Calculated properties

When rhombohedral ordered SnS0.4Se0.4Te0.2 (R3m) (-2.4% isotropic strain within the (10-10) plane) is calculated with PBEsol, the atomic volume is 25.4 A^3/atom.

When orthorhombic AgIn2Ni2Pd (Cmmm) is calculated with r2SCAN, the min. optical phonon freq. at Γ (imag. as negative) is 34.25 cm⁻¹.

We ran HSE06 on monoclinic Sb4Ta (C2/c) and found that its near-Fermi-level density of states (DOS, window half-width ≈ 0.2 eV) is 0.359 states/eV per atom.

When F (P63/m) (at 1 GPa) is calculated with HSE06+D3, the calculated min. direct gap is 6.628 eV.

When orthorhombic HfNi4Si4Ta (Cmmm) is calculated with HSE06, the atomic volume is 13.0 A^3/atom.

When hexagonal gallium nitride is calculated with evGW0@r²SCAN, the calculated band-gap energy is 3.46 eV. As measured, it has a band gap of 3.44 eV (2H, direct).

When tetragonal BCo2Ga2La (P4/mmm) is calculated with LDA, the near-Fermi-level density of states (DOS, window half-width ≈ 0.2 eV) is 0.690 states/eV per atom, the spin polarization near the Fermi level is 7.72 % and the highest spin moment of any atom is 0.603 μB.

When orthorhombic InO4W (Cmmm) (+2% isotropic strain within the (001) plane) is calculated with PET-MAD-S 1.6 (machine-learned potential), the atomic volume is 12.2 A^3/atom.

We ran AM05 on hexagonal AlCu (P6/mmm) (+2.4% uniaxial deformation along [1-100], cell otherwise fixed) and found that its near-Fermi-level density of states (DOS, window half-width ≈ 0.2 eV) is 0.309 states/eV per atom and its uniaxial tensile stress (negative in compression) is 4.493 GPa.

When monoclinic BaMg2O5Sr2 (C2/m) is calculated with PBEsol, the m_e* is 0.59 m0.

We ran HSE06 on NbPd2Pt (P4/mmm) and found that its θ_D^el is 314.1 K.

We ran TM on scheelite yttrium niobate and found that its heat of formation is -3.30 eV/atom.

We ran rev-vdW-DF2 on Ga4AlAsBi4 (R3m) (on the lattice of Ga4AlAsSb4) and found that its near-Fermi-level density of states (DOS, window half-width ≈ 0.2 eV) is 0.074 states/eV per atom.

When HfSnS4 (I-4) is calculated with PBEsol, the heat of formation is -0.74 eV/atom.

We ran r2SCAN on tetragonal H2HfS (I4mm) and found that its atomic volume is 11.6 A^3/atom.

We ran PBEsol+D3(BJ) on hexagonal germanium phosphide (P-6m2) and found that its near-Fermi-level density of states (DOS, window half-width ≈ 0.2 eV) is 0.385 states/eV per atom, its mean carrier speed at the Fermi energy is 11.39 10⁵ m/s and its ΔE relative to P-3m1 is 150.1 meV per atom.

We ran PBEsol on trigonal ordered Mg0.5Hg0.5S0.75Se0.25 (P3m1) and found that its C33 is 83.66 GPa, its C44 is 12.99 GPa, its Poisson's ratio (Voigt–Reuss–Hill average) is 0.372, its polycrystalline longitudinal sound velocity is 3.803 km s⁻¹, its polycrystalline shear wave velocity is 1.714 km s⁻¹ and its θ_D^el is 197.5 K.

When trigonal ordered In0.25Al0.75P0.75As0.25 (P3m1) (lattice fixed to that of InGa3P3As) is calculated with HSE06, the calculated band-gap energy is 2.11 eV.

We ran r2SCAN on Sn2SeTe (Pmmn) and found that its density is 6.088 g cm⁻³, its average nearest-neighbor distance ⟨d_NN⟩ is 3.043 Å, its a-axis lattice constant is 4.284 Å, its cell parameter along the b axis is 7.652 Å, its unit-cell edge length c is 7.388 Å and its mean distance between the tin site and the 6 closest atoms is 3.124 Å.

When orthorhombic ordered Sr0.5Ca0.5Br2 (Cmmm) (lattice fixed to that of SrCaCl4) is calculated with GW (G₀W₀@r²SCAN), the calculated band-gap energy is 7.55 eV.

When tetragonal CoSiTa4 (I422) is calculated with PBEsol, the atomic volume is 15.5 A^3/atom.

We ran HSE06 on orthorhombic ordered CdS0.25Se0.75 (Pmn21) (pressurized to 6 GPa) and found that its atomic volume is 25.6 A^3/atom.

We ran MACE-MPA-0 (machine-learned potential) on CsRb2NbSe3Te (Cm) (remark: doubtful: the cell and its end members may not have kept one structure) and found that its ΔH_mix relative to Rb3NbSe3Te (R3m) and Cs3NbSe3Te (R3m) is -4.269 meV per atom.

We ran HISS+SOC on Ag3Sb (Pmmn) (+1.5% biaxial strain in the (010) plane) and found that its atomic volume is 19.9 A^3/atom. In the lab, unstrained Ag3Sb (Pmmn) shows a volume of 19.03 Å³/atom (diffraction).

When orthorhombic Mo5Pt3 (Cmmm) (lattice fixed to that of Nb5Pt3) is calculated with HSE06, the near-Fermi-level density of states (DOS, window half-width ≈ 0.2 eV) is 0.713 states/eV per atom.

We ran PET-OMAD-S (machine-learned potential) on zircon-type lutetium phosphate and found that its Tr(κ_L)/3 at room temperature is 5.338 W/(m K), its in-plane (⊥ c) lattice thermal conductivity at room temperature is 4.221 W/(m K), its κ_L,c(300 K) is 7.572 W/(m K) and its mean κ_lat of the monoisotopic crystal at room temperature is 5.350 W/(m K). When it is measured, the thermal conductivity is 11.97 W/(m K) (polycrystal, 98% dense, 293 K, from thermal diffusivity and specific heat).

We ran SCAN on InTe (Fm-3m) (+4.5% shear strain between [001] and [110]) and found that its near-Fermi-level density of states (DOS, window half-width ≈ 0.2 eV) is 0.467 states/eV per atom and its mean carrier speed at the Fermi energy is 9.850 10⁵ m/s.

When tetragonal C4TiV4 (I4/m) is calculated with HSE06, the heat of formation is -0.76 eV/atom.

We ran PBEsol on tetragonal GeHf2 (I4/mcm) and found that its heat of formation is -0.72 eV/atom.

We ran r2SCAN on Y2Cu2Te3S (Cm) and found that its heat of formation is -1.16 eV/atom.

When AlB2-type ScB2 (P6/mmm) is calculated with PBEsol, the electrical resistivity at 300 K is 7.6 μΩ-cm. In experiments on it, the resistivity is 55 μΩ cm (293 K, approximate, read from a figure).

We ran PBEsol on tetragonal Au3Ca2Sr (P4/mmm) and found that its electrical resistivity at 300 K is 13.4 μΩ-cm.